| formula | symmetry | system | method | remark | result | experiment |
|---|---|---|---|---|---|---|
| Ti₅MoCo₄ | P4/mmm, tetragonal | neutral Ti vacancy (VTi) (site 2 of 3), supercell size: 40 atoms, reference: pure elements | LDA | doubtful: it includes the strain energy of another functional's geometry | formation energy 3.10 eV | - |
| MoPd₁₂ (001) surface | Im3̄, cubic | slab thickness = 11.0 Å | WC | doubtful: it includes the strain energy of another functional's geometry | surface energy σ 2.06 J m-2 | - |
| Ta₄WC₅ (100) surface | C2/m, monoclinic | slab thickness = 18.0 Å | r²SCAN | - | electron work function 4.28 eV | - |
| GaAlO₃ | Cm, monoclinic | Cl on the O site (ClO) (site 1 of 9), 1 of 27 replaced | HSE06 | - | calculated maximum bandgap in the neighbourhood of the Fermi energy 4.132 eV; calculated E_gap (HOMO-LUMO) 0.000 eV | GaAlO3 (alloy, R-3c): band gap 6.45 eV (film, XPS energy-loss onset) |
| Ti₄Mo₃ (0001) surface | R3̄m, rhombohedral | slab thickness = 12.8 Å | WC | doubtful: it includes the strain energy of another functional's geometry | surface energy σ 2.92 J m-2 | - |
| MnFeB2 | Amm2 | - | PBEsol | - | atomic volume 7.9 Å3/atom | - |
| TiS₃ (titanium trisulphide) | P2₁/m, monoclinic | Rh on the Ti site (RhTi), 1 of 8 replaced | HSE06+D3(BJ) | - | calculated maximum bandgap in the neighbourhood of the Fermi energy 1.034 eV; calculated E_gap (HOMO-LUMO) 0.000 eV | undoped TiS3 (P21/m): band gap 1.3 eV |
| LaPd₃In₂ | P6₃/mmc, hexagonal | - | r²SCAN | - | heat of formation -0.76 eV/atom | - |
| ScZr4In | C2/m | Hf substituting for Sc, 1 in 6 | r²SCAN+D3(BJ) | - | density of states N(E) averaged over approximately E_F ± 0.4 eV 1.077 states/eV per atom | - |
| Ni₃V₂O₈ (nickel orthovanadate) | Cmce, orthorhombic | - | DD-RSH-CAM | - | calculated maximum bandgap in the neighbourhood of the Fermi energy 4.579 eV; calculated E_gap (HOMO-LUMO) 4.579 eV; maximum spin magnetic moment on a single atom 1.829 Bohr magnetons | band gap 2.29 eV (Kagome staircase, single crystal, 300 K, optical absorption), ordered moment 2.28 μB (single crystal, for Ni, 0.1 K, single-crystal neutron diffraction) |
| Rh₄Pt₅ (110) surface | I4/mmm, tetragonal | slab thickness = 11.6 Å | r²SCAN+D3(BJ)-ATM | - | electron work function 5.49 eV | - |
| La2Rh4AgAs3 | P-4m2 | - | PBEsol | doubtful: it relaxed to a cell whose proportions differ from the given one's by over 8% | density of states N(E) averaged over approximately E_F ± 0.4 eV 0.556 states/eV per atom | - |
| Pt₄Au (100) surface | I4/m, tetragonal | slab thickness = 9.4 Å | r²SCAN | - | surface energy σ 1.86 J m-2 | - |
| Au₅InSn₆ | P3̄m1, trigonal | Sb on the Sn site (SbSn) (site 3 of 3), 1 of 18 replaced | r²SCAN-L | - | density of states N(E) averaged over approximately E_F ± 0.4 eV 0.418 states/eV per atom | - |
| 4H(a)-tantalum(IV) selenide | - | - | r²SCAN+D3(BJ) | - | unit cell dimension a 3.449 angstrom; c 25.66 angstrom | a = 3.436 Å (4Ha) |
| Cr2Fe4AlGa | P-4m2 | - | PBEsol+DMFT | - | long-time d-shell moment in the paramagnet (maximum over sites) 2.236 Bohr magnetons; largest instantaneous d-shell magnetic moment 2.705 Bohr magnetons | - |